compound  symmetry  case  functional  result  lab value
YP5  P21/m  -  HSE06  theoretical lowest direct bandgap 1.36 eV; theoretical band gap with SOC 0.70 eV  -
CdAs2O6  P-31m  -  HSE06  theoretical lowest direct bandgap 4.72 eV  -
Mg8Hg3RhS12  P1, triclinic  -  HSE06  theoretical lowest direct bandgap 2.37 eV  -
scandium digermanate  P-1, triclinic  ISPIN = 1  r²SCAN+rVV10  theoretical lowest direct bandgap 4.46 eV  -
wolframite indium orthotantalate  -  -  r2SCAN  theoretical lowest direct bandgap 4.45 eV  -
MgZn2S3  Cmc21, orthorhombic  -  HSE06  theoretical lowest direct bandgap 3.83 eV  -
elemental silicon  -  -  HSE06  theoretical lowest direct bandgap 3.31 eV; theoretical density 2.32 g/cm³; energy relative to competing phases 0 meV atom⁻¹  smallest direct gap = 3.3 eV (approximate direct optical transition threshold), density = 2.3296 g/cm³ (near STP)
MgSiSbP  I212121, orthorhombic  -  r²SCANh  theoretical lowest direct bandgap 1.50 eV; theoretical density 3.42 g/cm³; energy relative to competing phases 113 meV atom⁻¹  -
LaNbO3(TeO3)  P-1, triclinic  -  HSE06  theoretical lowest direct bandgap 4.88 eV  -
platinous sulfide  P42/m, tetragonal  -  HSE06  theoretical lowest direct bandgap 1.38 eV  PtS (tetragonal, B17, P42/mmc): band gap = 0.64 eV (polycrystal, thermal gap, p-type)
La3BiO6  Cmcm, orthorhombic  -  r2SCAN  theoretical lowest direct bandgap 3.58 eV  -
ZnAlAsSe  R3m, rhombohedral  -  r2SCAN  theoretical lowest direct bandgap 2.00 eV  -
Cu2Al2Se3S  C2, monoclinic  -  HSE06  theoretical lowest direct bandgap 2.47 eV  -
SrLaAuS3  Cmcm, orthorhombic  -  HSE06  theoretical lowest direct bandgap 2.54 eV  -
K2MoS4  Pnma  -  HSE06  theoretical lowest direct bandgap 2.17 eV; theoretical band gap with SOC 2.17 eV  -
CrGeTe3  R-3  -  rev-vdW-DF2  theoretical lowest direct bandgap 0.64 eV  -
Ag2MgSiSe4  I-42m  -  HSE06  theoretical lowest direct bandgap 1.83 eV; theoretical band gap with SOC 1.75 eV  -
GeSiS4  I-4, tetragonal  -  HSE06  theoretical lowest direct bandgap 3.79 eV; theoretical band gap with SOC 3.56 eV  -
Rb2SiTe5  I4/mcm, tetragonal  -  HSE06  theoretical lowest direct bandgap 1.32 eV; theoretical band gap with SOC 1.10 eV  -
Cr2UO6  P-31m, trigonal  -  HSE06  theoretical lowest direct bandgap 2.75 eV  -
CdZnTe2  P-4m2, tetragonal  -  HSE06  theoretical lowest direct bandgap 1.82 eV; theoretical band gap with SOC 1.52 eV  -
BaMnTeO6  P312  -  HSE06  theoretical lowest direct bandgap 4.27 eV  -
strontium monoaluminate  P21/c, monoclinic  -  HSE06  theoretical lowest direct bandgap 6.16 eV  SrAl2O4 (P21): band gap = 6.5 eV
Ba3SrTa2O9  P63/m  -  HSE06  theoretical lowest direct bandgap 5.85 eV; theoretical density 6.73 g/cm³; energy relative to competing phases -26 meV atom⁻¹  -